First-principles data

At the HSE06 hybrid DFT level, Sn₂OF₅ (space group C2/m) shows a cell parameter a of 9.258 Å, a b-axis lattice constant of 6.698 Å, a lattice constant c of 8.454 Å and a cell angle beta (conventional cell) of 116.6 degrees. When it is measured, a = 9.16, b = 6.643, c = 8.339 Å (293 K, diffraction structure refinement, on the paper's own axes). According to PET-OMat-S (machine-learned potential), a neutral B interstitial in Y6BiSe5 (space group C2/m) (36-atom cell, from the pure elements) has an energy of formation of 2.60 eV. According to HSE06 hybrid DFT, Cu on the Mg site (Cu_Mg) in ordered Mg₀.₄Cd₀.₆S₀.₈Te₀.₂ (space group I4̄m2) (doped with 10% copper) has a total spin magnetic moment of the cell of 1 μ_B and a maximum local spin moment of 0.553 μ_B. At the r2SCAN meta-GGA level, In on the Al site (In_Al) in 2H delafossite copper aluminum oxide (1/18 substitution) shows a cell parameter a of 2.873 Å, a lattice constant c of 11.31 Å, an average of the 6 shortest interatomic distances from the doping site of 2.102 Å and a relative change in volume per atom of 2.077 %. At the r2SCAN meta-GGA level, the (110) surface of SrScCuSSe2 (space group Cmcm) (11.2 Å film) shows a surface energy of 0.67 J/m². According to r²SCAN+D3(BJ)-ATM, a neutral S-on-Sb antisite defect (S_Sb) in SbSBr (antimony sulfobromide) (space group Pnma) (24-site supercell) has a total spin magnetic moment of the cell of 1 μ_B and a maximum local spin moment of 0.262 μ_B. According to revM06, AlGaMgSe₂TeS (space group P1) has a theoretical bandgap of 4.44 eV. According to r2SCAN meta-GGA, a neutral Rh-on-Mg antisite defect (Rh_Mg) in ZnCuRhY₃Mg₃ (space group P3) (27-site supercell) has a density of states within about 0.4 eV of the Fermi energy of 0.707 states/eV per atom.